| Compound | Space group | Case | Theory | Remark | Result | measured |
|---|---|---|---|---|---|---|
| tialite (Al2TiO5) | - | ruthenium-for-aluminum substitution (Ru(Al)), site fraction 1/12 | GW (G0W0 from r2SCAN) | - | calculated widest band gap in the vicinity of the Fermi level 2.149 eV; calculated occupied-unoccupied gap 2.149 eV | - |
| Cs2CaCd2O4 | C2/m | neutral Ca-on-Cd antisite, 27-atom cell | HSE06 | - | calculated widest band gap in the vicinity of the Fermi level 2.833 eV; calculated occupied-unoccupied gap 2.833 eV | - |
| Al6 As1 In2 Sb7 | P3m1 | lead-for-indium substitution (Pb(In)) (next to 3 As and 1 Sb), site fraction 1/6 | HSE06 | doubtful: the moment doesn't fit the electron count, so bands are partly filled on this k-mesh | calculated widest band gap in the vicinity of the Fermi level 0.536 eV; calculated occupied-unoccupied gap 0.000 eV; total spin moment per cell 0.500 μB; largest local magnetic moment (spin contribution) 0.058 μB | - |
| chalcopyrite AgAlSe2 | - | - | mTASK | - | calculated widest band gap in the vicinity of the Fermi level 3.032 eV; calculated occupied-unoccupied gap 3.032 eV | band gap 2.55 eV |
| alpha-Ga2O3 | R-3c | - | B1WC | - | calculated widest band gap in the vicinity of the Fermi level 4.349 eV; calculated occupied-unoccupied gap 4.349 eV | band gap 5.1 eV (α, corundum) |
| MgHgSe2 | Pmn21 | neutral Se vacancy (next to 3 Hg and 1 Mg), 32-atom cell | r2SCAN-L | - | calculated widest band gap in the vicinity of the Fermi level 1.292 eV; calculated occupied-unoccupied gap 1.292 eV | - |
| Ag1 In5 Te8 | P-42m | iodine-for-tellurium substitution (I(Te)) (next to 1 Ag and 2 In), site fraction 1/16 | PBEsol | - | calculated widest band gap in the vicinity of the Fermi level 0.214 eV; calculated occupied-unoccupied gap 0.000 eV | undoped Ag1 In5 Te8 (P-42m): band gap 1.11 eV (optical) |
| Al1 Cd1 Sb1 Te1 | R3m | arsenic-for-tellurium substitution (As(Te)), site fraction 1/7 | HSE06 | - | calculated widest band gap in the vicinity of the Fermi level 1.621 eV; calculated occupied-unoccupied gap 0.000 eV | - |
| Al2 B3 Ga1 N6 | Pm | - | HSE06 | - | calculated widest band gap in the vicinity of the Fermi level 4.290 eV; calculated occupied-unoccupied gap 4.290 eV | - |
| Ag1 Cd2 Ga1 Se4 | I-42m | aluminum-for-gallium substitution (Al(Ga)), site fraction 1/5 | HSE06 | - | calculated widest band gap in the vicinity of the Fermi level 1.577 eV; calculated occupied-unoccupied gap 1.577 eV | undoped Ag1 Cd2 Ga1 Se4 (Pmn21): band gap 1.7 eV (293 K, optical absorption edge) |
| monoclinic LaVO4 | - | yttrium-for-lanthanum substitution (Y(La)), site fraction 1/4 | HSE06 | - | calculated widest band gap in the vicinity of the Fermi level 5.062 eV; calculated occupied-unoccupied gap 5.062 eV | undoped LaVO4 (monoclinic monazite, P21/c): band gap 3.5 eV (powder) |
| ZnSiO3 ilmenite | - | - | BEEF-vdW | - | calculated widest band gap in the vicinity of the Fermi level 3.630 eV; calculated occupied-unoccupied gap 3.630 eV | - |
| CdZnS2 | Pmm2 | - | WC | - | calculated widest band gap in the vicinity of the Fermi level 1.183 eV; calculated occupied-unoccupied gap 1.183 eV | - |
| O5 Ta2 | Pmmn | antimony-for-tantalum substitution (Sb(Ta)), x_Sb = 6.25% | HSEsol | - | calculated widest band gap in the vicinity of the Fermi level 3.697 eV; calculated occupied-unoccupied gap 3.697 eV | undoped O5 Ta2 (phase not stated): band gap 3.9 eV |
| Hg1 Mg2 Se4 Zn1 | I-42m | beryllium-for-magnesium substitution (Be(Mg)), site fraction 1/8 | GW (G0W0 from r2SCAN) | - | calculated widest band gap in the vicinity of the Fermi level 2.187 eV; calculated occupied-unoccupied gap 2.187 eV | - |
| MgP2 | P43212 | - | HSE06 | - | calculated widest band gap in the vicinity of the Fermi level 2.150 eV; calculated occupied-unoccupied gap 2.150 eV | - |
| zinc blende AlP | F-43m | boron-for-aluminum substitution (B(Al)), site fraction 1/27 | r2SCANh | doubtful: the step to a band edge, which was taken from another method's bands, may not hold here | calculated widest band gap in the vicinity of the Fermi level 2.390 eV; calculated occupied-unoccupied gap 2.390 eV | undoped AlP (F-43m): band gap 2.45 eV (300 K, indirect absorption edge) |
| rock salt GaN | Fm-3m | aluminum-for-gallium substitution (Al(Ga)), x_Al = 12.5% | evGW@r2SCAN | - | calculated widest band gap in the vicinity of the Fermi level 2.256 eV; calculated occupied-unoccupied gap 2.256 eV | undoped GaN (hexagonal): band gap 3.4 eV (298 K, direct, approximate) |
| S2 Sb4 Se1 Te3 | P1 | - | SCAN+rVV10 | - | calculated widest band gap in the vicinity of the Fermi level 0.634 eV; calculated occupied-unoccupied gap 0.634 eV | - |
| Cd2 Mg3 S8 Zn3 | Pm | - | r2SCAN+D4 | - | calculated widest band gap in the vicinity of the Fermi level 2.377 eV; calculated occupied-unoccupied gap 2.377 eV | - |
| tetragonal WO3 | P4/ncc | Ru substituting for W, 1 in 8 | HSE06 | doubtful | calculated widest band gap in the vicinity of the Fermi level 0.830 eV | undoped WO3 (phase not stated): band gap 2.8 eV (orthorhombic) |
| Cd3 Hg3 Se1 Te5 | Pmm2 | - | TPSSh | - | calculated widest band gap in the vicinity of the Fermi level 0.511 eV; calculated occupied-unoccupied gap 0.511 eV | - |
| triclinic TlSbS2 | - | tellurium-for-sulfur substitution (Te(S)) (site 4 of 4), site fraction 1/16 | HSE06 | - | calculated widest band gap in the vicinity of the Fermi level 1.399 eV; calculated occupied-unoccupied gap 1.399 eV | undoped TlSbS2 (P-1): band gap 1.42 eV (thermal gap, conductivity vs temperature) |
| I2 La2 Pb1 | P-3m1 | neutral iodine vacancy (V(I)), 35 atoms/cell | HSE06+D3(BJ) | - | calculated widest band gap in the vicinity of the Fermi level 0.526 eV; calculated occupied-unoccupied gap 0.000 eV | - |